CaCO3 (C2/c): theory against experiment

Volume
- calculated, r2SCAN: 11.08 Å³/atom
- experiment: 12.03 Å³/atom (diffraction)